Compound	Symmetry	System	Theory	Remark	Highest phonon wavenumber at q = 0 (without LO–TO splitting) [cm-1]	lab value
NbMo2O8	C2/m	-	MACE-MPA-0 (machine-learned potential)	without LO-TO splitting	788	-
CrHfCa3O7	I4mm	-	MACE-MPA-0 (machine-learned potential)	without LO-TO splitting	723	-
In4BP2As3	R3m	-	PET-OMAD-S (machine-learned potential)	without LO-TO splitting	689	-
C2H3N	P2_1/c	6 GPa	vdW-DF2	without LO-TO splitting	3107	C2H3N (P21/c) at ambient pressure: highest zone-centre phonon = 3000 cm⁻¹ (81 K, infrared transmission)
PtCoTi4	P4/mmm	-	MACE-MPA-0 (machine-learned potential)	without LO-TO splitting	321	-
PtAu7	I4/mmm	-	DFT-PBEsol	without LO-TO splitting	160	-
Al2CoSO8	Cmmm	-	SevenNet-l3i5 (machine-learned potential)	without LO-TO splitting	824	-
InAg8	I4/mmm	-	PET-MAD-S 1.6 (machine-learned potential)	without LO-TO splitting	138	-